{"compound": "Sn2CdPb3S6", "space_group": "Cmmm", "method": "SevenNet-0 (machine-learned potential)", "formation enthalpy [eV atom⁻¹]": -0.49}
{"compound": "Nb2TaHfC4", "space_group": "C2/m", "system": "-2% biaxial strain in the (001) plane", "method": "GGA-PBEsol", "unit-cell parameter a [Å]": 10.31, "unit-cell edge length b [Å]": 3.104, "unit cell dimension c [Å]": 5.552, "mass density [g/cc]": 11.27, "nearest-neighbor distance averaged over all atoms [Å]": 2.197, "shortest bond length from Nb to its first coordination sphere [Å]": 2.187}
{"compound": "high quartz (SiO2)", "system": "+1.5% biaxial strain in the (10-10) plane", "method": "GGA-PBEsol", "mean atomic volume [Å³/atom]": 14.1, "observed": "unstrained SiO2 (P6222): volume 13.23 Å³/atom (diffraction)"}
{"compound": "B2 AlFe", "system": "+1% biaxial strain in the (110) plane", "method": "GGA-PBEsol", "mass density [g/cc]": 5.886, "nearest-neighbor distance averaged over all atoms [Å]": 2.464, "shortest bond length from Al to its first coordination sphere [Å]": 2.464, "distance from aluminum to the furthest atom in its first coordination sphere [Å]": 2.489, "observed": "unstrained AlFe (Pm-3m): density 5.56 g/cm³"}